DFT results

Within DFT (r2SCAN), TcGe in Pm-3m is found to have an average volume per atom of 14 Å³ per atom.
Within DFT (r2SCAN), Cu4SrSe4 in R-3m is found to have an average volume per atom of 22 Å³ per atom.
CsTaO2(OH)2 in P31m was studied in DFT (r2SCAN), where its average volume per atom equals 13 Å³ per atom.
ZnLi2Br4 in Pmn21 was studied in r2SCAN+rVV10, where its average volume per atom equals 27 Å³ per atom. In the lab, ZnLi2Br4 (Pnma) shows a volume of 24.79 Å³/atom (diffraction).
VCu2LiS4 in Fmm2 was studied in DFT (r2SCAN), where its average volume per atom equals 20 Å³ per atom.
Ba5O4S in C2/m was studied in rev-vdW-DF2, where its average volume per atom equals 23 Å³ per atom.
Within DFT (r2SCAN), Y2N in R-3m is found to have an average volume per atom of 21 Å³ per atom.
Nb4LaKO12 in Pccm was studied in DFT (r2SCAN), where its average volume per atom equals 14 Å³ per atom.
AuYO2 in R-3m was studied in r2SCAN+rVV10, where its average volume per atom equals 16 Å³ per atom.
Pt4Ir5B in R3m was studied in DFT (r2SCAN), where its average volume per atom equals 14 Å³ per atom.
Within DFT (r2SCAN), Mg2Lu Laves phase is found to have an average volume per atom of 25 Å³ per atom.
Ga2Se3 in C2/m was studied in hybrid DFT (HSE06), where its average volume per atom equals 23 Å³ per atom. As measured, Ga2Se3 (Cc) has a volume of 24.56 Å³/atom (diffraction).